Calculations on InScN2 (P3m1) with GW (G₀W₀@PBE) yield a calculated E_g^dir of 2.182 eV.
Calculations on K2Te (Fm-3m) (+2% uniaxial strain along [001], other dimensions held) with HSE06@PBE yield a calculated E_g^dir of 2.836 eV.
With TASK, we obtain for marcasite-type FeSe2 (No. 58) ((100) in-plane biaxial strain of +2.4%) a calculated E_g^dir of 1.322 eV.
With GGA-PBE, we obtain for BGaP2 (No. 115) a calculated E_g^dir of 0.706 eV.
With HSE06@PBE, we obtain for ordered Mg0.5Hg0.5Se (No. 115) (with the lattice vectors of MgCdSe2) a calculated E_g^dir of 1.507 eV.
Calculations on the zinc telluride ZnTe with GW (G₀W₀@PBE) yield a calculated E_g^dir of 2.260 eV. When ZnTe (F-43m) is measured, the band gap is 2.39 eV (2 K).
Calculations on zinc-blende BP (F-43m) (+2.4% uniaxial strain along [001]) with DFT-LDA yield a calculated E_g^dir of 3.261 eV. In experiments on BP (F-43m), the smallest direct gap is 4.25 eV (film, photo- and electroreflectance).
With HSE06@PBE, we obtain for the lithium indium selenide LiInSe2 (No. 166) a calculated E_g^dir of 1.792 eV. In the lab, LiInSe2 (Pna21) shows a band gap of 2.83 eV (300 K, UV-vis-NIR transmission).
With GW (G₀W₀@LDA), we obtain for Al3AsSb2 (No. 156) (+3% strain along the [0001] axis, no transverse cell relaxation) a calculated E_g^dir of 0.649 eV.
With HSE06 hybrid DFT, we obtain for the sodium yttrium sulfide NaYS2 (No. 166) a calculated E_g^dir of 4.159 eV.
With GW (G₀W₀@PBE), we obtain for the yttrium scandium gallium nitride YScGaN3 (No. 156) a calculated E_g^dir of 2.589 eV.
With PBE0@PBE, we obtain for the gallium aluminum nitride Ga2AlN3 (No. 156) ((0001) in-plane biaxial strain of +3%) a calculated E_g^dir of 3.811 eV. Measurements on Ga2AlN3 (alloy, P63mc) find a band gap of 4.09 eV (film, photoluminescence peak).
With GW (G₀W₀@PBE), we obtain for the magnesium silicide Mg2Si (No. 225) a calculated E_g^dir of 2.450 eV. In experiments on Mg2Si (Fm-3m), the smallest direct gap is 2.17 eV (roughly, at 77 K, by reflectivity).
With r2SCAN+rVV10, we obtain for fluorite CdF2 (No. 225) a calculated E_g^dir of 4.185 eV. Experimentally, CdF2 (Fm-3m) has a smallest direct gap of 8.7 eV.
Calculations on the beryllium carbide Be2C (No. 225) (pressure: 20 GPa) with r2SCAN meta-GGA yield a calculated E_g^dir of 4.787 eV.
With DFT-LDA, we obtain for ceria (CeO2) (No. 225) (pressure: 2 GPa) a calculated E_g^dir of 2.102 eV. Experimentally, CeO2 (cubic fluorite, Fm-3m) at ambient pressure has a smallest direct gap of 3.27 eV (powder, UV-vis absorption).
With r2SCAN meta-GGA, we obtain for 3C-SiC (F-43m) a calculated E_g^dir of 5.061 eV. As measured, it has a smallest direct gap of 6.0 eV (cubic, 300 K).
Calculations on the aluminum arsenide AlAs (-2.25% biaxial (001) strain at constant perpendicular cell length) with GW (G₀W₀@PBE) yield a calculated E_g^dir of 3.345 eV. As measured, unstrained AlAs (zinc blende, F-43m) has a smallest direct gap of 3.03 eV (300 K).
Calculations on rhombohedral KNbO3 (R3m) (+1% uniaxial strain along [0001]) with GW (G₀W₀@LDA) yield a calculated E_g^dir of 4.576 eV.
With SCC-DFTB (tight binding), we obtain for Si (pressure: 8 GPa) a calculated E_g^dir of 2.082 eV. In the lab, Si (Fd-3m) at ambient pressure shows a smallest direct gap of 3.34 eV (at zone centre).
With HSE06 hybrid DFT, we obtain for the cadmium telluride CdTe (+0.8% axial strain in the [110] direction) a calculated E_g^dir of 1.539 eV. Experimentally, unstrained CdTe (β, F-43m) has a band gap of 1.44 eV (300 K).
Calculations on the rubidium lithium oxide RbLiO (No. 129) with GW (G₀W₀@PBE) yield a calculated E_g^dir of 2.163 eV.
Calculations on BN (No. 187) with GW (G₀W₀@PBE) yield a calculated E_g^dir of 6.123 eV. As measured, BN (hexagonal (h-BN), P63/mmc) has a smallest direct gap of 6.4 eV (film, 300 K, photocurrent spectroscopy).
With PBE+D3(BJ), we obtain for ordered AlP0.5As0.5 (No. 115) (+2% biaxial (001) strain at constant perpendicular cell length) a calculated E_g^dir of 1.429 eV.
Calculations on cubic SZn ((001) in-plane biaxial strain of +3%) with HSE06 hybrid DFT yield a calculated E_g^dir of 3.238 eV. In experiments on unstrained SZn (sphalerite, F-43m), the band gap is 3.6 eV.
Calculations on LaScO3 (P-6m2) (on the lattice of LaYO3) with GW (G₀W₀@PBE) yield a calculated E_g^dir of 3.333 eV. Experimentally, unstrained LaScO3 (Pnma) has a band gap of 6.0 eV (onset of optical conductivity).
Calculations on the lithium fluoride LiF with GW (G₀W₀@LDA) yield a calculated E_g^dir of 14.08 eV. Experiment gives it a band gap of 14.2 eV.
Calculations on O4TeZn (No. 13) with HSE06@PBE yield a calculated E_g^dir of 2.998 eV.
Calculations on B2PSb (No. 115) (pressure: 8 GPa) with DFT-LDA yield a calculated E_g^dir of 0.741 eV.
With GW (G₀W₀@PBE), we obtain for BeZnS2 (P3m1) a calculated E_g^dir of 4.616 eV.
With HSE06@PBE, we obtain for the lead niobium oxide PbNb2O6 (No. 162) a calculated E_g^dir of 3.938 eV.
Calculations on the sodium chloride NaCl with GW (G₀W₀@PBE) yield a calculated E_g^dir of 8.072 eV. As measured, it has a band gap of 8.5 eV.